First-principles data

IrCu₇ (P4/mmm) | PET-OMat-S (machine-learned potential) | Hill-averaged shear modulus GH 51.80 GPa | VRH Young's modulus 140.3 GPa | elastic stiffness constant C11 193.1 GPa | elastic stiffness constant C12 143.7 GPa | elastic stiffness constant C13 146.9 GPa | elastic stiffness constant C33 188.4 GPa
BaNbP2 (R-3m) | PBEsol | formation enthalpy -0.9 eV atom⁻¹
ordered Ta₀.₈Nb₀.₂Mo (P4/mmm) | TPSS | calculated band gap 0.0 eV
LaIrAg (Imma) | LDA (remark: doubtful: it includes the strain energy of another functional's geometry) | formation enthalpy -0.3 eV atom⁻¹
TeO₂ (Ima2) | HSE06 | volume per atom 17 Å³/atom [experiment: TeO2 (P41212): volume 14.66 Å³/atom (diffraction)]
Co3Pt4Cu5 (P3m1) | PBEsol | net spin moment 0.5 μB/atom
NbIr₂Co (P4/mmm) | r2SCAN | density ρ 15.97 g cm⁻³ | ⟨dNN⟩ 2.692 Å | lattice parameter a 3.847 Å | unit cell dimension c 3.766 Å | shortest distance between iridium and a neighbouring atom 2.692 Å
Sc₂Ti₂BiSb (I4mm) | HSE06 | calculated band gap 0.0 eV
ordered Hf₀.₂Zr₀.₈Zn (P4/mmm), +0.8% uniaxial strain parallel to [100] | HSE06 | calculated band gap 0.0 eV
AlN (F4̄3m), pressurized to 12 GPa | PBEsol | calculated lowest direct bandgap 4.506 eV [experiment: AlN (F-43m): smallest direct gap 5.93 eV (film, spectroscopic ellipsometry)]
BaSn₂O₃ (C2/c) | mBEEF | harmonic average of the effective mass of holes over crystal directions 0.765 m_e
Sc₅OsPd₄ (P4/mmm) | r2SCAN | elastic stiffness constant C33 188.0 GPa | elastic stiffness constant C44 50.65 GPa | ν_VRH 0.325 | aggregate compressional wave velocity VP 4.990 km/s | polycrystalline transverse sound velocity 2.543 km/s | ΘD (elastic) 326.5 K
Mg₆SnO₈ (Fm3̄m), under biaxial strain of -1.5% in the (001) plane | r²SCAN0 | calculated lowest direct bandgap 6.855 eV
Sr₂SnTe₃ (P3̄m1) | HSE06 | calculated lowest direct bandgap 1.865 eV | harmonic average of the effective mass of holes over crystal directions 0.551 m_e | Hill-averaged shear modulus GH 22.46 GPa | VRH Young's modulus 56.03 GPa | elastic stiffness constant C11 64.43 GPa | elastic stiffness constant C12 17.95 GPa
CrSO₄ (C2/c) | LC-ωPBE | calculated band gap 10.6 eV
SrNbPO2 (P4/mmm) | r2SCAN | formation enthalpy -2.2 eV atom⁻¹
GaB₃N₄ (Imm2), pressurized to 4 GPa | r²SCAN+D4 | volume per atom 10 Å³/atom
Hf₂Co₂Au (P4/mbm) | PBEsol | calculated band gap 0.0 eV
ordered TiCo₂Ga₀.₅Al₀.₅ (P4/mmm) | LDA | density of states within about 0.2 eV of the Fermi energy 0.809 states/eV per atom | spin polarization near the Fermi level 9.21 % | largest local spin magnetic moment μ_spin 0.246 μ_B
Pt₅NiSnSi₂ (I4̄m2) | BEEF-vdW | volume per atom 17 Å³/atom
CuNiO₂ (R3̄m), using the CuFeO₂ cell parameters | PBEsol | net spin moment 0.2 μB/atom
PbNb6S16 (Amm2), at 4 GPa | optB86b-vdW | density of states within about 0.4 eV of the Fermi energy 0.311 states/eV per atom
C14H12N2O4 (P-1), at 3 GPa | LDA | harmonic average of the effective mass of holes over crystal directions 3.850 m_e
Cu₂ZnGeTe₃Se (P1), P1 configuration, 42% heteroatomic pairs | PBEsol | volume per atom 25 Å³/atom